Simulation summary

We ran PBEsol+SOC on Y2CoPdC (No. 123) and found that its density of states within about 0.2 eV of the Fermi level is 0.483 states/eV per atom.
When TiNbAl6 (No. 67) (under an applied pressure of 8 GPa) is calculated with vdW-DF-cx, the density of states within about 0.4 eV of the Fermi level is 0.298 states/eV per atom.
We ran optB88-vdW on ruthenocene (C10H10Ru) and found that its theoretical band gap is 3.46 eV.
We ran SevenNet-0 (machine-learned potential) on RbLiCuSe2 (No. 119) and found that its lowest optical phonon at the zone centre (negative if imaginary) is 49.26 cm⁻¹.
We ran r2SCAN+SOC on Hf2BAs (Cmcm) and found that its formation energy is -0.83 eV/atom.
When V6CuCo (No. 200) is calculated with BEEF-vdW, the theoretical band gap is 0.00 eV.
We ran r2SCAN+D3(BJ) on ZnAs2Te (No. 160) (under biaxial strain of +0.5% in the (0001) plane) (remark: doubtful) and found that its electron effective mass is 0.23 m_e.
We ran MVS on NaGeO (No. 139) and found that its density of states within about 0.2 eV of the Fermi level is 0.209 states/eV per atom.
We ran optPBE-vdW on RhFe (I41/amd) and found that its formation energy is 0.01 eV/atom.
When Sc6RuSe2 (P-62m) is calculated with PBEsol, the formation energy is -0.88 eV/atom.
Experiment gives BaNbO3 (Pm-3m) a volume of 13.18 Å³/atom (diffraction). When BaNbO3 (No. 194) is calculated with r2SCAN, the volume is 14.2 Å³/atom.
When Sc2PtAl4Pb2 (No. 139) (cell parameters taken from Sc2PtAl4Ge2) is calculated with LDA, the density of states within about 0.2 eV of the Fermi level is 0.324 states/eV per atom.
When CoCu (No. 156) is calculated with r2SCAN, the magnetic moment is 0.89 μB/atom.
We ran r2SCAN on Ni2Pd4Cu3In3 (P3m1) and found that its theoretical band gap is 0.00 eV.
When Ba2MgSO6 (Fm-3m) is calculated with PBEsol, the volume is 11.7 Å³/atom.
When C7H3IN4 (No. 4) is calculated with HISS, the theoretical band gap is 3.78 eV.